Relaxed structures from a DFT study of Ba on B's site in BP (F-43m)

They can include metastable forms and reference structures, such as a clean host or a free molecule. Learned potentials proposed many of the starting structures, and made any amorphous part.

A periodic cell (B26BaP27, charge +3), relaxed in HSE06 with forces of up to 0.13 eV/Å left:
54
Lattice="-6.8043 0 6.8043 0 6.8043 6.8043 -6.8043 6.8043 0" pbc="T T T"
B -2.273 2.272 0.043
B -4.529 4.538 0.043
Ba -6.805 6.809 0.353
P -3.401 3.405 3.366
P -5.696 5.702 3.351
P -7.911 7.912 3.35
B -4.518 0.051 4.522
B -6.763 2.283 4.525
B -2.253 2.264 4.475
B -9.061 4.548 4.543
B -4.549 4.545 4.475
B -0.038 4.527 4.525
B -6.803 6.807 4.515
B -2.284 6.759 4.522
B -4.545 9.066 4.543
P -5.666 3.445 5.644
P -7.926 5.683 5.649
P -3.449 5.667 5.64
P -10.157 7.947 5.64
P -5.68 7.93 5.649
P -7.94 10.169 5.644
B -4.489 2.313 6.693
B -2.313 4.496 6.693
B -6.798 4.555 6.791
B -9.053 6.814 6.79
B -4.554 6.8 6.79
B -6.808 9.059 6.791
P -7.92 3.426 7.912
P -10.179 5.691 7.915
P -5.676 5.678 7.927
P -7.93 7.936 7.926
P -3.427 7.923 7.915
P -5.685 10.188 7.913
P -10.205 10.209 8.048
P -11.956 8.449 8.284
P -8.454 11.968 8.284
B -6.795 2.309 9.062
B -9.069 4.538 9.064
B -4.572 4.571 9.107
B -11.298 6.812 9.064
B -6.803 6.807 9.062
B -2.308 6.801 9.064
B -9.034 9.043 9.107
B -4.537 9.075 9.064
B -6.811 11.305 9.062
P -7.93 5.679 10.18
P -10.187 7.934 10.227
P -5.677 7.935 10.18
P -12.488 10.222 10.227
P -7.923 10.196 10.226
P -10.223 12.485 10.227
P -8.275 8.267 12.137
P -12.137 12.153 12.139
P -10.205 10.209 12.449

A periodic cell (B26BaP27, charge +1), relaxed in HSE06 with forces of up to 0.13 eV/Å left:
54
Lattice="-6.8043 0 6.8043 0 6.8043 6.8043 -6.8043 6.8043 0" pbc="T T T"
Ba -6.802 6.811 0.749
P -3.401 3.405 3.329
P -5.697 5.701 3.338
P -7.91 7.913 3.339
B -4.532 0.034 4.499
B -2.253 2.261 4.453
B -4.549 4.548 4.452
B -6.803 6.807 4.514
B -9.076 4.531 4.551
B -4.53 9.082 4.551
P -5.668 3.441 5.607
P -7.932 5.676 5.643
P -3.446 5.672 5.602
P -10.161 7.942 5.603
P -5.674 7.937 5.642
P -7.938 10.173 5.607
B -4.479 2.32 6.638
B -2.325 4.488 6.638
B -6.79 4.548 6.779
B -9.061 6.817 6.779
B -4.545 6.796 6.779
B -6.816 9.066 6.779
P -7.918 3.403 7.885
P -10.209 5.691 7.886
P -5.673 5.677 7.918
P -7.933 7.937 7.918
P -3.398 7.922 7.886
P -5.688 10.211 7.885
P -10.205 10.21 8.089
P -11.91 8.505 8.251
P -8.502 11.912 8.252
B -9.069 4.541 9.021
B -4.537 9.073 9.02
B -6.76 2.353 9.084
B -4.584 4.587 9.133
B -11.265 6.849 9.081
B -6.803 6.807 9.055
B -2.342 6.764 9.082
B -9.022 9.027 9.132
B -6.846 11.261 9.084
P -7.946 5.665 10.161
P -5.66 7.949 10.161
P -10.17 7.917 10.25
P -7.908 10.167 10.256
P -12.502 10.251 10.256
P -10.241 12.502 10.251
B -6.832 4.548 11.314
B -9.075 6.776 11.302
B -6.774 9.066 11.314
P -8.035 8.022 12.277
P -12.376 12.397 12.278
P -10.205 10.209 12.493
B -9.059 9.061 13.56
B -11.352 11.356 13.56

A periodic cell (B26BaP27, net moment 1 μB), relaxed in HSE06 with forces of up to 0.29 eV/Å left:
54
Lattice="-6.8043 0 6.8043 0 6.8043 6.8043 -6.8043 6.8043 0" pbc="T T T"
Ba -6.799 6.814 0.755
P -3.401 3.405 3.341
P -5.686 5.69 3.358
P -7.92 7.924 3.358
B -2.26 2.269 4.48
B -4.542 4.541 4.48
B -6.803 6.807 4.52
P -5.676 3.417 5.612
P -7.937 5.673 5.642
P -3.419 5.677 5.61
P -10.187 7.937 5.609
P -5.669 7.941 5.642
P -7.931 10.197 5.613
B -4.504 2.3 6.668
B -2.298 4.509 6.668
B -6.793 4.541 6.776
B -9.069 6.816 6.776
B -4.537 6.797 6.776
B -6.813 9.073 6.776
P -7.921 3.397 7.887
P -10.215 5.69 7.888
P -5.67 5.674 7.909
P -7.936 7.939 7.909
P -3.392 7.924 7.888
P -5.685 10.217 7.887
P -10.205 10.209 7.97
P -11.898 8.519 8.331
P -8.514 11.898 8.333
B -9.072 4.539 9.022
B -6.803 6.807 9.044
B -4.535 9.075 9.022
B -6.782 2.345 9.101
B -4.563 4.565 9.088
B -11.273 6.828 9.099
B -2.334 6.785 9.099
B -9.044 9.048 9.088
B -6.825 11.27 9.101
P -7.944 5.667 10.157
P -10.166 7.923 10.228
P -5.662 7.947 10.157
P -7.917 10.166 10.232
P -12.494 10.252 10.232
P -10.244 12.494 10.228
B -6.817 4.542 11.303
B -9.078 6.79 11.294
B -4.528 6.824 11.293
B -11.335 9.081 11.344
B -6.789 9.072 11.302
B -9.076 11.337 11.344
P -8.026 8.015 12.28
P -12.385 12.403 12.28
P -10.205 10.209 12.48
B -9.06 9.063 13.552
B -11.35 11.355 13.552

A periodic cell (B26BaP27, charge -1), relaxed in HSE06:
54
Lattice="-6.8043 0 6.8043 0 6.8043 6.8043 -6.8043 6.8043 0" pbc="T T T"
Ba -6.807 6.814 0.749
P -3.401 3.405 3.351
P -5.675 5.678 3.373
P -7.932 7.936 3.376
B -2.268 2.275 4.503
B -4.535 4.535 4.502
B -6.803 6.807 4.524
P -5.681 3.397 5.617
P -7.942 5.668 5.642
P -3.397 5.681 5.615
P -10.21 7.932 5.616
P -5.664 7.946 5.641
P -7.925 10.217 5.617
B -4.52 2.289 6.686
B -2.282 4.522 6.686
B -6.794 4.536 6.773
B -9.075 6.817 6.774
B -4.532 6.797 6.773
B -6.812 9.077 6.774
P -7.921 3.392 7.89
P -10.22 5.689 7.891
P -5.665 5.668 7.907
P -7.941 7.945 7.906
P -3.387 7.924 7.891
P -10.205 10.209 7.888
P -5.685 10.222 7.89
P -11.88 8.537 8.399
P -8.53 11.881 8.399
B -9.073 4.538 9.023
B -6.803 6.807 9.036
B -4.534 9.076 9.023
B -6.8 2.335 9.112
B -4.547 4.549 9.061
B -11.282 6.81 9.108
B -2.325 6.803 9.111
B -9.06 9.064 9.061
B -6.806 11.279 9.11
P -7.942 5.668 10.157
P -10.171 7.927 10.204
P -5.664 7.945 10.158
P -12.488 10.246 10.209
P -7.923 10.171 10.207
P -10.24 12.489 10.206
B -6.803 4.532 11.292
B -9.085 6.805 11.284
B -4.521 6.808 11.285
B -11.332 9.083 11.337
B -6.803 9.083 11.291
B -9.077 11.335 11.337
P -8.029 8.022 12.27
P -12.383 12.398 12.273
P -10.204 10.209 12.474
B -9.062 9.066 13.549
B -11.347 11.351 13.549

A periodic cell (B26BaP27, charge +3, net moment 2 μB), relaxed in HSE06 with forces of up to 0.17 eV/Å left:
54
Lattice="-6.8043 0 6.8043 0 6.8043 6.8043 -6.8043 6.8043 0" pbc="T T T"
B -2.278 2.281 0.024
B -4.524 4.529 0.025
Ba -6.801 6.813 0.419
P -5.702 5.705 3.348
P -7.905 7.909 3.348
P -3.401 3.405 3.355
B -4.528 0.063 4.519
B -6.744 2.274 4.522
B -2.254 2.262 4.465
B -4.548 4.548 4.464
B -0.058 4.535 4.523
B -2.273 6.746 4.519
B -6.803 6.807 4.518
B -9.071 4.538 4.561
B -4.535 9.075 4.561
P -5.661 3.449 5.639
P -3.45 5.666 5.635
P -10.157 7.948 5.635
P -7.945 10.165 5.638
P -7.927 5.682 5.652
P -5.679 7.932 5.652
B -4.48 2.321 6.686
B -2.322 4.488 6.686
B -6.794 4.554 6.789
B -9.055 6.814 6.788
B -4.551 6.799 6.788
B -6.812 9.06 6.789
P -7.915 3.422 7.908
P -10.187 5.694 7.908
P -5.674 5.678 7.923
P -7.932 7.935 7.923
P -3.419 7.919 7.908
P -5.691 10.192 7.908
P -10.205 10.209 8.057
P -11.952 8.46 8.275
P -8.46 11.957 8.276
B -9.072 4.537 9.049
B -4.534 9.076 9.049
B -6.782 2.32 9.073
B -4.573 4.576 9.112
B -11.292 6.825 9.073
B -6.803 6.807 9.057
B -2.315 6.788 9.073
B -9.033 9.037 9.112
B -6.824 11.294 9.072
P -7.937 5.673 10.165
P -10.188 7.936 10.236
P -5.669 7.94 10.164
P -12.48 10.228 10.238
P -7.931 10.19 10.237
P -10.223 12.481 10.236
P -8.236 8.234 12.131
P -12.176 12.186 12.133
P -10.205 10.209 12.495

A periodic cell (B26BaP27, charge +2, net moment 3 μB), relaxed in HSE06 with forces of up to 0.12 eV/Å left:
54
Lattice="-6.8043 0 6.8043 0 6.8043 6.8043 -6.8043 6.8043 0" pbc="T T T"
B -2.279 2.283 0.01
B -4.523 4.526 0.01
Ba -6.807 6.804 0.448
P -3.401 3.405 3.365
P -5.687 5.69 3.372
P -7.919 7.924 3.372
B -4.525 0.045 4.505
B -6.761 2.28 4.508
B -2.265 2.27 4.495
B -9.072 4.539 4.55
B -4.537 4.54 4.495
B -0.041 4.529 4.507
B -6.803 6.807 4.526
B -2.277 6.764 4.505
B -4.534 9.075 4.55
P -5.671 3.425 5.641
P -3.422 5.674 5.641
P -10.184 7.94 5.64
P -7.935 10.189 5.641
P -7.934 5.677 5.651
P -5.672 7.937 5.651
B -4.503 2.304 6.711
B -2.298 4.506 6.711
B -6.797 4.547 6.786
B -9.064 6.813 6.785
B -4.543 6.801 6.785
B -6.809 9.066 6.786
P -7.919 3.416 7.908
P -10.194 5.691 7.908
P -5.67 5.675 7.915
P -7.936 7.939 7.915
P -3.412 7.923 7.908
P -10.205 10.209 7.937
P -5.687 10.198 7.908
P -11.948 8.467 8.35
P -8.461 11.952 8.349
B -9.074 4.536 9.049
B -6.803 6.807 9.047
B -4.532 9.078 9.049
B -6.807 2.319 9.093
B -4.55 4.556 9.069
B -11.292 6.803 9.094
B -2.314 6.812 9.093
B -9.056 9.058 9.069
B -6.799 11.295 9.093
P -7.935 5.674 10.161
P -10.187 7.943 10.211
P -5.671 7.939 10.161
P -12.469 10.228 10.211
P -7.941 10.19 10.211
P -10.224 12.476 10.211
P -8.21 8.211 12.144
P -12.201 12.207 12.144
P -10.205 10.209 12.482

A periodic cell (B26BaP27, charge +2, net moment 1 μB), relaxed in HSE06 with forces of up to 0.28 eV/Å left:
54
Lattice="-6.8043 0 6.8043 0 6.8043 6.8043 -6.8043 6.8043 0" pbc="T T T"
B -2.272 2.274 0.001
Ba -6.801 6.807 0.583
P -3.401 3.405 3.341
P -5.704 5.708 3.328
P -7.902 7.906 3.328
B -2.248 2.257 4.449
B -4.555 4.553 4.449
B -4.521 0.049 4.512
B -6.761 2.276 4.52
B -0.041 4.533 4.519
B -6.803 6.807 4.509
B -2.281 6.761 4.511
B -9.069 4.54 4.555
B -4.538 9.074 4.555
P -5.661 3.45 5.619
P -7.926 5.682 5.646
P -3.455 5.665 5.615
P -10.152 7.949 5.615
P -5.68 7.931 5.646
P -7.946 10.163 5.619
B -4.472 2.328 6.646
B -2.33 4.482 6.646
B -11.335 4.536 6.806
B -6.791 4.553 6.784
B -9.056 6.818 6.784
B -4.551 6.796 6.784
B -6.815 9.061 6.784
P -7.917 3.416 7.898
P -10.194 5.694 7.9
P -5.674 5.678 7.927
P -7.932 7.936 7.927
P -3.412 7.92 7.9
P -5.69 10.198 7.899
P -10.205 10.21 8.102
P -11.917 8.496 8.252
P -8.493 11.923 8.252
B -9.068 4.542 9.039
B -4.538 9.072 9.039
B -6.765 2.338 9.07
B -4.584 4.586 9.136
B -11.276 6.843 9.069
B -6.803 6.807 9.063
B -2.33 6.771 9.07
B -9.023 9.028 9.136
B -6.841 11.276 9.07
P -7.94 5.671 10.173
P -10.18 7.92 10.246
P -5.667 7.943 10.173
P -12.498 10.236 10.25
P -10.23 12.499 10.246
P -7.913 10.182 10.25
P -8.159 8.151 12.21
P -12.252 12.267 12.21
P -10.205 10.209 12.48

A periodic cell (B26BaP27, charge +3), relaxed in DD-RSH-CAM with forces of up to 0.14 eV/Å left:
54
Lattice="-6.8043 0 6.8043 0 6.8043 6.8043 -6.8043 6.8043 0" pbc="T T T"
B -2.272 2.271 0.044
B -4.53 4.539 0.044
Ba -6.805 6.809 0.348
P -3.401 3.405 3.367
P -5.695 5.702 3.352
P -7.911 7.912 3.351
B -4.519 0.053 4.522
B -6.761 2.282 4.525
B -2.253 2.265 4.477
B -9.062 4.547 4.545
B -4.549 4.544 4.477
B -0.04 4.528 4.524
B -6.803 6.807 4.516
B -2.283 6.756 4.522
B -4.545 9.067 4.545
P -5.667 3.444 5.645
P -7.926 5.683 5.649
P -3.449 5.667 5.641
P -10.157 7.947 5.641
P -5.68 7.931 5.649
P -7.939 10.169 5.645
B -4.492 2.311 6.693
B -2.31 4.499 6.693
B -6.798 4.555 6.791
B -9.053 6.813 6.791
B -4.554 6.8 6.79
B -6.808 9.059 6.791
P -7.921 3.425 7.912
P -10.18 5.691 7.915
P -5.676 5.678 7.925
P -7.93 7.936 7.925
P -3.426 7.923 7.914
P -5.685 10.188 7.912
P -10.205 10.209 8.046
P -11.956 8.45 8.289
P -8.454 11.967 8.289
B -6.797 2.308 9.062
B -9.07 4.537 9.064
B -4.573 4.571 9.106
B -11.299 6.81 9.065
B -6.803 6.807 9.061
B -2.307 6.803 9.065
B -9.034 9.043 9.106
B -4.536 9.076 9.064
B -6.808 11.306 9.062
P -7.93 5.679 10.178
P -10.186 7.935 10.227
P -5.676 7.935 10.178
P -12.486 10.222 10.227
P -7.924 10.196 10.226
P -10.224 12.483 10.227
P -8.277 8.268 12.132
P -12.135 12.151 12.134
P -10.205 10.209 12.451

A periodic cell (B26BaP27, charge +1), relaxed in DD-RSH-CAM with forces of up to 0.13 eV/Å left:
54
Lattice="-6.8043 0 6.8043 0 6.8043 6.8043 -6.8043 6.8043 0" pbc="T T T"
Ba -6.802 6.811 0.746
P -3.401 3.405 3.33
P -5.698 5.703 3.337
P -7.909 7.911 3.338
B -4.532 0.034 4.498
B -2.252 2.261 4.453
B -4.55 4.549 4.452
B -6.803 6.807 4.515
B -9.076 4.531 4.552
B -4.53 9.082 4.552
P -5.668 3.441 5.607
P -7.932 5.676 5.642
P -3.447 5.672 5.602
P -10.16 7.941 5.603
P -5.674 7.937 5.642
P -7.938 10.173 5.607
B -4.481 2.318 6.637
B -2.322 4.491 6.637
B -6.791 4.548 6.779
B -9.061 6.817 6.78
B -4.545 6.797 6.779
B -6.815 9.066 6.779
P -7.918 3.402 7.885
P -10.209 5.691 7.886
P -5.673 5.677 7.918
P -7.933 7.937 7.918
P -3.397 7.921 7.887
P -5.688 10.212 7.885
P -10.205 10.21 8.088
P -11.908 8.507 8.255
P -8.503 11.91 8.255
B -9.07 4.54 9.021
B -4.537 9.073 9.021
B -6.762 2.352 9.085
B -4.585 4.587 9.133
B -11.267 6.848 9.081
B -6.803 6.807 9.055
B -2.34 6.766 9.082
B -9.021 9.027 9.133
B -6.845 11.262 9.085
P -7.946 5.665 10.16
P -10.171 7.917 10.25
P -5.659 7.949 10.16
P -12.502 10.25 10.256
P -7.908 10.168 10.256
P -10.24 12.501 10.25
B -6.833 4.548 11.314
B -9.075 6.775 11.302
B -6.773 9.066 11.314
P -8.037 8.023 12.275
P -12.375 12.396 12.276
P -10.205 10.209 12.493
B -9.058 9.061 13.561
B -11.352 11.357 13.56

A periodic cell (B26BaP27, net moment 1 μB), relaxed in DD-RSH-CAM with forces of up to 0.33 eV/Å left:
54
Lattice="-6.8043 0 6.8043 0 6.8043 6.8043 -6.8043 6.8043 0" pbc="T T T"
Ba -6.798 6.815 0.755
P -3.401 3.405 3.342
P -5.687 5.691 3.357
P -7.92 7.923 3.357
B -2.259 2.268 4.48
B -4.543 4.542 4.479
B -6.803 6.807 4.521
P -5.676 3.417 5.612
P -7.937 5.673 5.642
P -3.421 5.677 5.609
P -10.186 7.936 5.609
P -5.669 7.941 5.642
P -7.93 10.196 5.612
B -4.505 2.299 6.665
B -2.297 4.511 6.666
B -6.794 4.541 6.776
B -9.069 6.816 6.776
B -4.538 6.798 6.777
B -6.813 9.073 6.777
P -7.921 3.397 7.887
P -10.215 5.69 7.888
P -5.67 5.674 7.908
P -7.936 7.939 7.908
P -3.391 7.923 7.888
P -5.685 10.218 7.886
P -10.205 10.209 7.971
P -11.896 8.522 8.333
P -8.517 11.895 8.335
B -9.072 4.538 9.022
B -6.803 6.807 9.045
B -4.534 9.075 9.022
B -6.784 2.343 9.101
B -4.563 4.565 9.089
B -11.275 6.827 9.098
B -2.332 6.787 9.099
B -9.043 9.048 9.089
B -6.823 11.271 9.101
P -7.944 5.667 10.156
P -10.167 7.924 10.227
P -5.662 7.947 10.156
P -7.918 10.166 10.232
P -12.493 10.251 10.232
P -10.244 12.494 10.227
B -6.818 4.542 11.303
B -9.078 6.79 11.294
B -4.528 6.824 11.293
B -11.335 9.081 11.345
B -6.788 9.072 11.303
B -9.076 11.337 11.345
P -8.026 8.014 12.279
P -12.384 12.404 12.279
P -10.205 10.209 12.48
B -9.06 9.062 13.553
B -11.351 11.356 13.553

A periodic cell (B26BaP27, charge -1), relaxed in DD-RSH-CAM:
54
Lattice="-6.8043 0 6.8043 0 6.8043 6.8043 -6.8043 6.8043 0" pbc="T T T"
Ba -6.807 6.814 0.751
P -3.401 3.405 3.351
P -5.676 5.679 3.372
P -7.931 7.936 3.375
B -2.268 2.274 4.503
B -4.535 4.535 4.501
B -6.803 6.807 4.525
P -5.681 3.398 5.617
P -7.942 5.668 5.641
P -3.398 5.681 5.615
P -10.209 7.932 5.615
P -5.664 7.946 5.641
P -7.925 10.216 5.617
B -4.521 2.288 6.685
B -2.281 4.522 6.684
B -6.794 4.537 6.774
B -9.075 6.817 6.774
B -4.532 6.797 6.774
B -6.812 9.077 6.774
P -7.92 3.392 7.89
P -10.22 5.689 7.891
P -5.665 5.668 7.907
P -7.941 7.945 7.907
P -3.387 7.923 7.891
P -10.205 10.209 7.889
P -5.685 10.222 7.889
P -11.877 8.54 8.399
P -8.532 11.878 8.399
B -9.073 4.537 9.024
B -6.803 6.807 9.037
B -4.533 9.076 9.024
B -6.8 2.334 9.112
B -4.546 4.549 9.062
B -11.284 6.809 9.108
B -2.324 6.804 9.11
B -9.06 9.064 9.062
B -6.805 11.28 9.11
P -7.942 5.668 10.156
P -10.172 7.928 10.204
P -5.664 7.945 10.157
P -12.487 10.246 10.209
P -7.923 10.171 10.207
P -10.239 12.489 10.205
B -6.803 4.532 11.293
B -9.085 6.805 11.284
B -4.521 6.807 11.285
B -11.332 9.083 11.338
B -6.803 9.083 11.291
B -9.077 11.335 11.338
P -8.028 8.021 12.27
P -12.383 12.398 12.273
P -10.204 10.209 12.474
B -9.062 9.065 13.55
B -11.348 11.352 13.549

A periodic cell (B26BaP27, charge +3, net moment 2 μB), relaxed in DD-RSH-CAM with forces of up to 0.16 eV/Å left:
54
Lattice="-6.8043 0 6.8043 0 6.8043 6.8043 -6.8043 6.8043 0" pbc="T T T"
B -2.277 2.281 0.026
B -4.525 4.529 0.027
Ba -6.801 6.813 0.407
P -5.702 5.705 3.349
P -7.905 7.909 3.349
P -3.401 3.405 3.356
B -4.529 0.064 4.519
B -6.743 2.274 4.522
B -2.254 2.262 4.466
B -4.548 4.548 4.466
B -0.059 4.536 4.523
B -2.273 6.746 4.519
B -6.803 6.807 4.519
B -9.071 4.538 4.562
B -4.535 9.075 4.562
P -5.662 3.448 5.64
P -3.449 5.666 5.636
P -10.157 7.947 5.636
P -7.945 10.165 5.64
P -7.927 5.681 5.652
P -5.679 7.932 5.652
B -4.483 2.318 6.686
B -2.319 4.491 6.687
B -6.795 4.554 6.789
B -9.055 6.814 6.789
B -4.551 6.8 6.788
B -6.811 9.06 6.789
P -7.915 3.422 7.908
P -10.187 5.694 7.909
P -5.674 5.678 7.923
P -7.932 7.935 7.923
P -3.419 7.919 7.909
P -5.691 10.192 7.908
P -10.205 10.209 8.054
P -11.952 8.459 8.28
P -8.46 11.957 8.281
B -6.785 2.318 9.073
B -9.072 4.537 9.05
B -4.574 4.576 9.111
B -11.294 6.823 9.073
B -6.803 6.807 9.057
B -2.313 6.79 9.073
B -9.033 9.037 9.111
B -4.534 9.077 9.05
B -6.821 11.296 9.072
P -7.937 5.674 10.164
P -10.188 7.938 10.235
P -5.669 7.94 10.164
P -12.479 10.228 10.237
P -7.932 10.19 10.237
P -10.223 12.48 10.235
P -8.241 8.239 12.126
P -12.171 12.181 12.129
P -10.205 10.209 12.494

A periodic cell (B26BaP27, charge +2, net moment 3 μB), relaxed in DD-RSH-CAM with forces of up to 0.14 eV/Å left:
54
Lattice="-6.8043 0 6.8043 0 6.8043 6.8043 -6.8043 6.8043 0" pbc="T T T"
B -2.278 2.283 0.012
B -4.524 4.527 0.012
Ba -6.807 6.804 0.448
P -3.401 3.405 3.366
P -5.687 5.691 3.372
P -7.919 7.923 3.372
B -4.525 0.046 4.506
B -6.76 2.28 4.508
B -2.265 2.27 4.495
B -4.537 4.54 4.495
B -0.042 4.529 4.508
B -6.803 6.807 4.526
B -2.277 6.764 4.505
B -9.072 4.539 4.55
B -4.534 9.075 4.55
P -5.671 3.426 5.641
P -3.422 5.674 5.64
P -10.184 7.94 5.64
P -7.935 10.188 5.641
P -7.934 5.677 5.651
P -5.672 7.937 5.651
B -4.504 2.303 6.71
B -2.297 4.507 6.71
B -6.797 4.548 6.786
B -9.063 6.813 6.786
B -4.543 6.801 6.786
B -6.809 9.066 6.786
P -7.919 3.417 7.908
P -10.194 5.691 7.908
P -5.67 5.675 7.915
P -7.936 7.939 7.914
P -3.412 7.923 7.908
P -10.205 10.209 7.938
P -5.687 10.197 7.908
P -11.945 8.47 8.352
P -8.464 11.949 8.351
B -6.803 6.807 9.047
B -6.808 2.318 9.092
B -9.074 4.536 9.05
B -4.551 4.556 9.069
B -11.294 6.802 9.093
B -2.312 6.813 9.093
B -9.055 9.058 9.069
B -4.532 9.078 9.05
B -6.798 11.296 9.092
P -7.935 5.675 10.161
P -10.187 7.944 10.211
P -5.671 7.939 10.161
P -12.468 10.228 10.21
P -7.943 10.19 10.21
P -10.224 12.475 10.211
P -8.212 8.214 12.142
P -12.199 12.205 12.142
P -10.205 10.209 12.482

A periodic cell (B26BaP27, charge +2, net moment 1 μB), relaxed in DD-RSH-CAM with forces of up to 0.39 eV/Å left:
54
Lattice="-6.8043 0 6.8043 0 6.8043 6.8043 -6.8043 6.8043 0" pbc="T T T"
B -2.272 2.274 0.005
B -4.53 4.535 0.006
Ba -6.799 6.809 0.573
P -3.401 3.405 3.343
P -5.705 5.709 3.327
P -7.901 7.905 3.327
B -2.248 2.256 4.449
B -4.555 4.553 4.449
B -4.521 0.05 4.512
B -6.759 2.277 4.519
B -0.043 4.532 4.519
B -6.803 6.807 4.51
B -2.281 6.759 4.512
B -9.069 4.54 4.556
B -4.537 9.074 4.556
P -5.66 3.451 5.621
P -7.927 5.682 5.646
P -3.455 5.664 5.616
P -10.152 7.949 5.616
P -5.68 7.932 5.646
P -7.946 10.163 5.62
B -4.475 2.325 6.646
B -2.327 4.485 6.646
B -6.791 4.553 6.785
B -9.055 6.818 6.785
B -4.551 6.796 6.785
B -6.816 9.06 6.785
P -7.916 3.416 7.899
P -10.194 5.694 7.901
P -5.674 5.678 7.927
P -7.933 7.936 7.927
P -3.413 7.919 7.901
P -5.69 10.198 7.9
P -10.205 10.209 8.101
P -11.917 8.496 8.256
P -8.494 11.922 8.257
B -9.069 4.541 9.041
B -4.538 9.073 9.041
B -6.767 2.335 9.069
B -4.583 4.586 9.136
B -11.28 6.84 9.068
B -6.803 6.807 9.063
B -2.326 6.773 9.068
B -9.023 9.028 9.136
B -6.839 11.279 9.07
P -7.94 5.671 10.173
P -10.182 7.92 10.245
P -5.667 7.943 10.173
P -12.498 10.236 10.249
P -7.913 10.183 10.249
P -10.229 12.498 10.245
P -8.17 8.162 12.2
P -12.242 12.256 12.2
P -10.205 10.209 12.483
